Computed values

When trigonal As4AlGaN3P3 (No. 156) is calculated with PW91, the calculated energy band gap is 0.00 eV. When BaCaRe2H18 (P-3m1) is calculated with DFT-PBE, the calculated energy band gap is 3.54 eV. We ran LAK on trigonal Zn2HgCdS4 (No. 156) and found that its calculated energy band gap is 1.53 eV. Experimentally, ZnSnSb2 (I-42d) at ambient pressure has a band gap of 0.4 eV. When ZnSnSb2 (I-42d) (at 2 GPa) is calculated with r2SCANh, the calculated energy band gap is 0.81 eV. When Ta3VO10 (Pm) (at 3 GPa) is calculated with DFT-HSE06, the calculated energy band gap is 2.35 eV. When trigonal Zn4S2SeTe (No. 156) (P3m1 site ordering, fraction of unlike pairs = 40%) is calculated with HSE06@PBE, the calculated energy band gap is 1.00 eV. When rhombohedral ordered Ge0.75Si0.25 (No. 160) is calculated with WC (remark: doubtful: the gap is so narrow that the bands may be crossed or inverted), the calculated energy band gap is 0.11 eV. When a two-dimensional crystal of MoTe2 (molybdenum(IV) telluride) is calculated with HSEsol, the calculated energy band gap is 1.74 eV. When monoclinic Sn4AgAuPd4 (No. 6) (+1.5% shear, axes [100] and [010]) is calculated with DFT-r2SCAN, the calculated energy band gap is 0.00 eV. When orthorhombic MoW2NbSe8 (No. 25) (+1.5% strain applied along the [001] axis) is calculated with GFN1-xTB (tight binding), the calculated energy band gap is 0.00 eV. Measurements on unstrained In2O3 (corundum type, R-3c) find a band gap of 3.0 eV (approximate). When rh-diindium trioxide (-0.8% biaxial strain parallel to (0001)) is calculated with HSE06@PBE, the calculated energy band gap is 2.70 eV. We ran DFT-HSE06 on a sheet of CaH2O2 and found that its calculated energy band gap is 5.16 eV.